DFT results

monoclinic lithium metaborate was studied in RPBE, where its heat of formation equals -2.27 eV/atom. In experiments on it, the formation enthalpy is -1017.9 kJ/mol.
Within G0W0 from r2SCAN with spin-orbit coupling, inverse spinel diiron nickel tetraoxide (Imma) (using the r2SCAN+U-optimized structure) is found to have a calculated band gap of 1.88 eV.
thallium arsenic selenide (R3m) was studied in optB88-vdW, where its bulk elastic modulus equals 22 GPa.
Within G0W0 from r2SCAN, Na<sub>2</sub>Ga<sub>2</sub>GeS<sub>6</sub> (Fdd2) (r²SCAN-relaxed geometry) is found to have a calculated smallest valence-to-conduction band separation at the same k-point of 4.56 eV. Measurements on it find a band gap of 3.29 eV (orthorhombic).
Fe<sub>3</sub>Al<sub>2</sub>Si<sub>4</sub> (Cmcm) was studied in LAK (remark: in its own antiferromagnetic order), where its magnetic moment per atom equals 0.00 μB per atom.
cubic titanium(IV) bromide was studied in r2SCAN+D4, where its average volume per atom equals 35.4 Å3/atom. Measurements on it find a volume of 35.67 Å³/atom (diffraction).
Within r2SCAN+rVV10, zirconium trisulphide (P2<sub>1</sub>/m) is found to have a maximum phonon frequency at Γ with the non-analytical term correction of 533 cm-1.
platinum(IV) selenide (P-3m1) was studied in BEEF-vdW, where its calculated band gap equals 0.46 eV. In the lab, PtSe2 (1T, P-3m1) shows a band gap of 0.62 eV (film, bilayer, scanning tunneling spectroscopy).
Within optB88-vdW, NbMn<sub>2</sub> Laves phase (remark: in its own antiferromagnetic order) is found to have a magnetic moment per atom of 0.00 μB per atom.
Within vdW-DF-cx, Heusler Rh<sub>2</sub>CuSn is found to have a length of lattice vector a of 6.141 angstrom. Experiment gives it a = 6.146 Å (Heusler).
aluminium tungstate (Pbcn) was studied in B3LYP, where its maximum phonon frequency at Γ with the non-analytical term correction equals 1057 cm-1.
strontium gallium sulfide (Fddd) was studied in PBE0, where its length of lattice vector a equals 12.252 angstrom, its cell parameter along the b axis equals 20.603 angstrom and its c-axis lattice parameter equals 21.109 angstrom. Experiment gives SrGa2S4 (Fddd) a = 12.222, b = 20.501, c = 20.843 Å (orthorhombic layered, single crystal, 293 K, Fddd setting, single-crystal XRD, on the paper's own axes).